| Compound | Symmetry | Case | expt. | Theory | Remark | Result |
|---|---|---|---|---|---|---|
| iron cobalt germanide (Fe2Co2Ge) | R-3m | - | - | HSE | - | density of states within about 0.2 eV of the Fermi level 0.305 states/eV per atom; spin polarisation near the Fermi level -33.79 %; largest spin moment on one atom 3.120 μB |
| zinc aluminate spinel | Fd-3m | Pt_Zn defect, 1/4 substitution | - | HSE | - | substitution energy 6.12 eV |
| Hf2Nb2Zn | I4/mmm | (110) surface, 9.4 Å film | - | r²SCAN | - | calculated band gap 0.00 eV |
| Sn4HfS9Se | - | V_S^{0} defect (site 2 of 9) in a sheet, 30-atom supercell | - | r²SCAN | - | electron affinity 5.18 eV |
| calcium palladium silver silicide (CaPdAgSi2) | - | (100) slab, film thickness ~10 Å | - | TM | - | work function 4.13 eV |
| RuCo2Al3 intermetallic | P4/mmm | - | - | r²SCAN | - | density of states within about 0.4 eV of the Fermi level 0.419 states/eV per atom |
| lithium barium tantalum oxide (LiBa3Ta2O9) | P-3m1 | B_i^{0} defect, 30 atoms per supercell, pure elements as reference | - | r²SCAN | - | formation energy -4.30 eV |
| In6NP3As2 | Cm | V_P^{0} defect (site 2 of 3), 36-atom supercell | - | r²SCAN | - | mean outward shift of the defect site's first shell of neighbours -0.192 Å; largest shift of a host atom 0.710 Å |
| IrCo intermetallic | R3m | - | - | SevenNet-l3i5 (machine-learned potential) | not the ground state | shear modulus (Hill average) 125.3 GPa; Young's modulus (Hill average) 328.1 GPa; elastic constant C11 536.0 GPa; elastic constant C12 238.8 GPa; elastic constant C13 141.3 GPa; elastic constant C33 481.3 GPa |
| BaMg2Ag2Ga2 | R-3m | (11-20) surface, 11.3 Å film | - | GGA-PBEsol | - | calculated band gap 0.00 eV |
| ScSb3Se4Te2 | Pm | - | - | rVV10 | doubtful | mean electron effective mass 0.25 electron masses |
| HfTiMoNi intermetallic | F-43m | V_Hf^{0} defect, 32 atoms per supercell, pure elements as reference | - | GGA-PBEsol | - | formation energy 3.88 eV |
| Mg2AuGa2 intermetallic | C2/m | Cu_Au defect, 1/6 substitution | - | GGA-PBEsol | - | substitution energy 0.86 eV |
| lanthanum nickel silver antimonide (La2Ni4AgSb3) | P-4m2 | - | - | r²SCAN | - | volume 19.7 Å³ per atom |
| Zn2Cd3SeTe4 | R3m | - | - | r²SCAN | - | formation energy -0.58 eV per atom |
| manganese gallium boride (MnGaB) | Cmmm | (110)-oriented surface, 5.5 Å slab | - | r²SCAN | - | net magnetic moment 0.51 μB per atom |
| Fe2PtAu intermetallic | P4/mmm | (110)-oriented surface, 7.6 Å slab | - | r²SCAN | - | work function 4.89 eV |
| ScNiGa4 intermetallic | P21/m | Cd_Ga defect (2-fold site), 1/16 substitution | - | HSE | - | substitution energy 0.66 eV |
| Mg3Au2Zn4 intermetallic | C2/m | Hg_Zn defect (next to 2 Au, 6 Mg and 2 Zn), 1/16 substitution | - | GGA-PBEsol | - | density of states within about 0.4 eV of the Fermi level 0.301 states/eV per atom |
| SrAuAg intermetallic | P-6m2 | (11-20)-oriented surface, 11.8 Å slab | - | rMS-RPBEl | doubtful | density of states within about 0.2 eV of the Fermi level 0.282 states/eV per atom |
| Ca3Pd4Sn2 intermetallic | C2/m | Ga_Sn defect, 1/8 substitution | - | r²SCAN+SOC | - | density of states within about 0.4 eV of the Fermi level 0.425 states/eV per atom |
| V2Ba3O3S4 | P63 | Nb_V defect (3-fold site), 1/4 substitution | - | HISS | - | net spin moment of the cell 4 μB; largest spin moment on one atom 1.863 μB |
| (010)-oriented BaSI surface | C2/m | 6.4 Å slab | - | HSE | - | surface energy 0.19 J/m² |
| Pd4Cu3In2 | C2/m | (010) surface, 8.1 Å film | - | r²SCAN | - | density of states within about 0.2 eV of the Fermi level 0.401 states/eV per atom |
| (100)-oriented CuAl2-type NiTa2 surface | - | 12.3 Å slab | - | r²SCAN | - | surface energy 3.04 J/m² |
| palladium platinum germanide (Pd2PtGe2) | Cmc21 | (010)-oriented surface, 6.8 Å slab | - | SevenNet-l3i5 (machine-learned potential) | - | surface energy 0.73 J/m² |
| Cr3Se8 | R-3 | neutral Cr vacancy, 33-atom cell | - | GGA-PBEsol | - | mean outward shift of the defect site's first shell of neighbours 0.053 Å; largest shift of a host atom 0.167 Å |
| α-molybdenum diboride | P6/mmm | - | - | DFT-LDA | - | density of states within about 0.4 eV of the Fermi level 0.489 states/eV per atom |
| hafnium carbide (Hf7C3) | R-3m | Ta_Hf defect (site 4 of 4), 1/28 substitution | - | MS0 | doubtful: it includes the strain energy of another functional's geometry | substitution energy 0.41 eV |
| vanadium tin selenide (VSn3Se8) | P-3m1 | - | - | DFT-LDA | - | net magnetic moment 0.09 μB per atom |
| lithium cobalt phosphate | C2/c | - | LiCoPO4 (Pnma): optical gap 4.6 eV (powder, main absorption edge in diffuse reflectance) | r²SCAN+rVV10 | - | calculated widest gap near the Fermi level 1.310 eV; calculated gap between filled and empty levels 1.310 eV |
| AuCa2O2Br | R-3m | V_Au^{0} defect, 24-atom supercell | - | SCAN+rVV10 | - | net spin moment of the cell 1 μB; largest spin moment on one atom 0.384 μB |